crystal & space group & system & functional & remark & result & experiment \\
\hline
MoWTa$_2$N$_4$ & P3m1 & - & PBEsol & - & E$_{form}$ -0.8 eV/atom & - \\
2H-WSe$_2$ & - & shear strain of +2.4% between the [11$\bar{2}$0] and [1$\bar{1}$00] directions & rVV10 & - & calculated minimum direct energy gap 1.395 eV & WSe2 (P63/mmc): smallest direct gap 1.69 eV (as the energy of the A exciton, extrapolated to 0 K, by reflectance contrast spectroscopy, on a flake 20 nm thick) \\
Ni$_3$Zr & Fmmm & - & r²SCAN & - & volume per atom 13 Å³/atom & Ni3Zr (P63/mmc): volume 13.27 Å³/atom (diffraction) \\
LuNaO$_2$ & P6$_3$/mmc & at 2 GPa & r²SCAN & - & volume per atom 13 Å³/atom & - \\
HfSrO$_3$ & R$\bar{3}$ & -1% isotropic strain within the (0001) plane & HSE06+BSE & - & refractive index at λ = 589 nm from the Bethe–Salpeter equation 2.003 & - \\
RhNaKRbH$_6$ & P3m1 & - & r²SCAN+D3(BJ)-ATM+SOC & - & calculated minimum direct energy gap 3.261 eV & - \\
LaRhGe & P4/nmm & - & BLYP & - & near-Fermi-level density of states (DOS, window half-width ≈ 0.2 eV) 1.024 states/eV per atom & - \\
D022-GaMn$_3$ & - & +2% uniaxial deformation along [001], cell otherwise fixed & r²SCAN & - & lowest ω$_{opt}$(Γ) (< 0 if imaginary) 175.7 cm^-1 & - \\
AgAuPdLa & R3m & - & SevenNet-l3i5 (machine-learned potential) & - & stiffness matrix element C44 19.14 GPa; Hill-averaged Poisson ratio 0.395; polycrystalline longitudinal sound velocity 3.266 km s⁻¹; speed of sound (shear waves, polycrystal) 1.363 km s⁻¹; Debye temperature from elastic wave velocities 162.4 K & - \\
Cu$_{10}$RhPt & C2/m & - & SevenNet-l3i5 (machine-learned potential) & - & volume per atom 12 Å³/atom & - \\
MnBaPF & P4/nmm & - & LDA & doubtful: it includes the strain energy of another functional's geometry & E$_{form}$ -1.7 eV/atom & - \\
RhNiHg2 & P4/mmm & - & r²SCAN & - & calculated density 14.58 g/cm^3; ⟨d$_{NN}$⟩ 2.752 Å; lattice parameter a 4.445 Å; cell length c 3.244 Å; average nearest-neighbor distance at the 8-coordinate Hg site 2.752 Å & - \\
SrHfN2 & P4/nmm & - & GLLB-SC & - & calculated minimum direct energy gap 3.172 eV & - \\
CuV$_2$CS$_2$ & P3m1 & - & TM & doubtful: the cell isn't fully relaxed & volume per atom 13 Å³/atom & - \\
W$_5$Ta$_2$Ti & I4/mmm & - & HSE06 & - & calculated E$_{gap}$ 0.0 eV & - \\
KMg4As3 & R-3m & - & r²SCAN+D3(BJ) & - & lowest ω$_{opt}$(Γ) (< 0 if imaginary) 71.56 cm^-1; average electronic part of the relative permittivity 6.635; isotropically averaged refractive index n(λ → ∞) 2.576 & - \\